Calculations on Rh4Fe (R-3m) with rMS-RPBEl (remark: doubtful: it includes the strain energy of another functional's geometry) yield a formation energy from the elements of -0.01 eV/atom. Calculations on Hg2SnBi5 (Cm) with DFT (PBEsol) yield a density of states within about 0.2 eV of the Fermi energy of 0.468 states/eV per atom. Calculations on BaAgGa3 (I4mm) with SCAN+rVV10 yield a formation energy from the elements of -0.44 eV/atom. Calculations on molybdenum monoboride (I41/amd) (-4.5% uniaxial strain along [001]) with MACE-MPA-0 (machine-learned potential) yield a volume of 10.2 Å3/atom. In experiments on unstrained MoB (I41/amd), the volume is 10.23 Å³/atom (diffraction).